First-principles data

tetragonal CaLa2Pt2 (space group P4/mbm, no. 127), neutral platinum interstitial, 30-atom cell by GGA-PBEsol → D(E) averaged from about 0.4 eV below to about 0.4 eV above EF 0.740 states/eV per atom
FeSi2 (space group Cmce), Ag substituting for Fe (site 2 of 2), 1 in 8 by GGA-PBEsol (remark: doubtful) → energy of substitution 4.11 eV
CaNb2O6 (space group C2/m), (010) surface, 3.8 Å film by HSE12s → electron affinity χ 3.39 eV
CaHgO2 (space group P63/mmc), (11-20) surface, 5.3 Å film by r2SCAN+D3(BJ)-ATM → γ_surf 0.82 J/m^2
rhombohedral Ca2LaZn2Ga2(11-20) surface (space group R-3m, no. 166), 6.6 Å film by HSE06 → calculated energy band gap 0.00 eV
trigonal HfNbCSn(11-20) surface (space group P-3m1, no. 164), 4.9 Å film by r²SCAN → γ_surf 2.11 J/m^2
tetragonal CaRuCoSi2(100) surface (space group I-4m2, no. 119), 10.0 Å film by HSEsol → calculated energy band gap 0.00 eV
monoclinic Cd4HgSeTe4 (space group Cm, no. 8) by MACE-MPA-0 (machine-learned potential) → lowest zone-center optical phonon frequency (negative if imaginary) 24.44 cm-1
Pd14CuBi (space group Amm2), neutral Bi-on-Pd antisite (site 7 of 7), 32-atom cell, from the pure elements by r2SCAN+SOC (remark: doubtful: it includes the strain energy of another functional's geometry) → formation energy E_f -0.30 eV
tetragonal Mn3N2 (space group I4/mmm, no. 139) by GGA-PBEsol (remark: not the ground state) → D(E) averaged from about 0.4 eV below to about 0.4 eV above EF 0.749 states/eV per atom, spin polarization ratio near the Fermi energy -17.89 %, largest atomic spin magnetic moment 2.447 Bohr magnetons [lab value: ordered moment = 3.4 μB (for Mn, 11 K, neutron powder diffraction)]
HfFePtAl (space group F-43m), (110) surface, 6.6 Å film by GGA-PBEsol (remark: doubtful) → D(E) averaged from about 0.2 eV below to about 0.2 eV above EF 0.694 states/eV per atom, spin polarization ratio near the Fermi energy -31.69 %, largest atomic spin magnetic moment 1.801 Bohr magnetons
triclinic InGa2AlN2P2 (space group P1, no. 1) by TM → D(E) averaged from about 0.4 eV below to about 0.4 eV above EF 0.062 states/eV per atom
perovskite ScVO3 by LDA → net magnetic moment μ 0.40 μB per atom
hcp Al (space group P63/mmc) by WC → D(E) averaged from about 0.4 eV below to about 0.4 eV above EF 0.406 states/eV per atom
orthorhombic HfZrSn(001) surface (space group Pnma, no. 62), 13.6 Å film by r²SCAN → average nearest-neighbor distance 2.968 angstrom, z_max − z_min of the slab's atomic positions 12.17 angstrom, minimum nearest-neighbour distance 2.888 angstrom
β-TeO3, zirconium dopant on a tellurium site, 1 in 8 by r2SCAN-L → cell spin magnetic moment 2 Bohr magnetons, largest atomic spin magnetic moment 0.126 Bohr magnetons
monoclinic Sr2MgPoO6 (space group C2/m, no. 12), bismuth dopant on a polonium site, 1 in 4 by r²SCAN → unit cell dimension a 9.952 angstrom, b-axis length 5.707 angstrom, lattice parameter c 5.791 angstrom, average of the 6 shortest interatomic distances from the doping site 2.081 angstrom, volume change per atom 0.398 %
monoclinic AlGaIn6N6As2 (space group Cm, no. 8) by SCAN → D(E) averaged from about 0.4 eV below to about 0.4 eV above EF 0.079 states/eV per atom
orthorhombic Mg8PdAu2 (space group Immm, no. 71), zinc dopant on a magnesium site (next to 2 Au, 8 Mg and 2 Pd), 1 in 32 by PET-MAD-S 1.6 (machine-learned potential) → energy of substitution 0.07 eV
rhombohedral IrPtTe6 (space group R-3, no. 148), iron dopant on an iridium site, 1 in 4 by BEEF-vdW → D(E) averaged from about 0.4 eV below to about 0.4 eV above EF 0.460 states/eV per atom
BaSrRh6Zn4 (space group P6/mmm) by r2SCAN+SOC → cell volume per atom 17.8 A^3/atom
MoRu2Ni (space group Imm2), (100) surface, 6.8 Å film by GGA-PBEsol → D(E) averaged from about 0.2 eV below to about 0.2 eV above EF 1.449 states/eV per atom
tetragonal Zr2InSn (space group P4/mmm, no. 123), thallium dopant on an indium site, 1 in 8 by HSE06 (remark: doubtful: it includes the strain energy of another functional's geometry) → energy of substitution 0.51 eV
monoclinic SrRhBi(010) surface (space group P21/m, no. 11), 6.8 Å film by HSEsol → calculated energy band gap 0.00 eV